Computed values

Calculations on the (010) surface of Pb2O3 [P21/c] (5.8 Å film) with DFT-LDA yield an ionisation energy of 5.86 eV. Calculations on a 2D sheet of Sb2Se2Te [R-3m] (3 layers thick) with revPBE+D3(BJ) yield an ionisation energy of 4.80 eV. Calculations on a (0001) film of In2O3 (about 10 Å thick) with DFT (PBE) yield an ionisation energy of 6.38 eV. With DFT (r2SCAN), we obtain for the (100) surface of WP [I41md] (9.6 Å film) an ionisation energy of 5.03 eV. Calculations on the (010) surface of InGaS2Te [Imm2] (15.0 Å film) with DFT (PBEsol) yield an ionisation energy of 5.24 eV. Calculations on the (010) Pb2SnSe2Te surface [Imm2] (d_slab = 6.2 Å) with HSE06@PBE yield an ionisation energy of 4.32 eV. With PBE+D3(BJ), we obtain for the (010) ordered Mg0.25Zn0.75O surface [Cm] (d_slab = 8.1 Å) an ionisation energy of 5.93 eV. With DFT-LDA, we obtain for the (001) Nb3N5 surface [Cmcm] (d_slab = 10.3 Å) an ionisation energy of 4.94 eV. Calculations on the (100) In2AlAs2Sb surface [Imm2] (d_slab = 8.7 Å) with HSE06+D3(BJ) yield an ionisation energy of 5.26 eV. With DFT (r2SCAN), we obtain for the (11-20) ordered Sn0.25Si0.25Ge0.5 surface [R3m] (H-terminated 6.2 Å slab) an ionisation energy of 4.84 eV. Calculations on the (10-10) GeHfO4 surface [P6_3mc] (d_slab = 5.2 Å) with DFT (PBE) yield an ionisation energy of 5.69 eV. Experiment gives Bi2Te3 (R-3m) an ionisation energy of 5.3 eV (photoemission threshold). Calculations on a 2D sheet of Bi2Te3 [R-3m] (1 ML) with HSE06@PBE yield an ionisation energy of 5.61 eV. With DFT (PBE), we obtain for the (10-10) PbSn2SSe2 surface [P-3m1] (d_slab = 3.6 Å) an ionisation energy of 4.42 eV. Calculations on the (11-20) YScInN3 surface [P3m1] (d_slab = 10.1 Å) with DFT (PBEsol) yield an ionisation energy of 3.74 eV. With PBE+D3(BJ), we obtain for the (110) zincblende SiC surface (H-terminated 4.6 Å slab) an ionisation energy of 5.24 eV. As measured, GaSe (P-6m2) has an ionisation energy of 5.4 eV (ultraviolet photoemission in ultrahigh vacuum). Calculations on a sheet of delta-GaSe [P63mc] (1 layer) with HSE06@PBE yield an ionisation energy of 6.31 eV. Calculations on the (100) LiZnPS4 surface [I-4] (d_slab = 14.3 Å) with HSE06@PBE yield an ionisation energy of 7.02 eV. With PBE+D3(BJ), we obtain for a sheet of In3AlGa2S3Se3 [Cm] (1 layer) (remark: doubtful) an ionisation energy of 5.60 eV. With DFT (r2SCAN), we obtain for the (010) In2AlP2Sb surface [Imm2] (d_slab = 4.3 Å) an ionisation energy of 4.67 eV. With DFT (r2SCAN), we obtain for the (001) rocksalt CdO surface (d_slab = 11.8 Å) an ionisation energy of 4.98 eV. With HSE06@PBE, we obtain for the (11-20) LaAgF4 surface [R-3m] (d_slab = 8.3 Å) an ionisation energy of 6.95 eV. With HSE06@PBE, we obtain for a 2D sheet of ordered Mo0.25W0.75Se2 an ionisation energy of 5.27 eV. With DFT-LDA, we obtain for the (11-20) surface of wurtzite BeSe [P63mc] (11.0 Å film) an ionisation energy of 6.24 eV. With BLYP+D3, we obtain for the (010) surface of BaGa2As2 [P21/c] (14.8 Å film) an ionisation energy of 2.95 eV. With hybrid DFT (HSE06), we obtain for the (010) In4GaAs2Sb3 surface [Cm] (d_slab = 4.4 Å) an ionisation energy of 5.31 eV. With DFT (PBEsol), we obtain for selenium on the iodine site in a sheet of Sb2S2BrI (with 25% selenium) (remark: doubtful) an ionisation energy of 5.43 eV. With HSE06@PBE, we obtain for a 2D sheet of ZnI2O6 [P3] (1 ML) (remark: doubtful) an ionisation energy of 6.27 eV. Calculations on the (010) surface of GaAl4AsSb4 [P1] (6.5 Å film) with HSE06@PBE yield an ionisation energy of 5.28 eV. With hybrid DFT (HSE06), we obtain for the (10-10) ScAl3O6 surface [P-3m1] (d_slab = 10.9 Å) an ionisation energy of 7.30 eV. Calculations on a film, in (110) orientation, of Si2N2O (~9 Å thick, outermost N replaced by P) with DFT-LDA yield an ionisation energy of 5.90 eV. Calculations on the (11-20) InGa2As2Sb surface [P3m1] (d_slab = 8.5 Å) with DFT (r2SCAN) yield an ionisation energy of 4.99 eV. With hybrid DFT (HSE06), we obtain for a 2D sheet of SbBr3 [C2/m] (1 ML) an ionisation energy of 7.24 eV.